Q: What does DFT-PBEsol give for alpha-silicon nitride (ε_biax = +0.5% in the (0001) plane)?
A: The volume is 11 Å^3/atom.
Experimentally, unstrained Si3N4 (P31c) has a volume of 10.49 Å³/atom (diffraction).

Task: estimate the DFT-PBE result for wurtzite indium nitride (#186) ((0001) biaxial strain, ε∥ = -2.25%, ε⊥ = 0).
Answer: minimum optical phonon frequency ω_min at the Γ point (imaginary modes negative) 79.00 cm^-1

Task: estimate the DFT-PBEsol result for corundum-type Mg4Ta2O9 (ε_biax = +3% in the (11-20) plane).
Answer: computed band gap 4.3 eV

Task: estimate the PBEsol+U result for SrMnO3 (strontium manganite) (#194) (in the BaMnO3 lattice).
Answer: net magnetic moment μ 0.6 Bohr magnetons per atom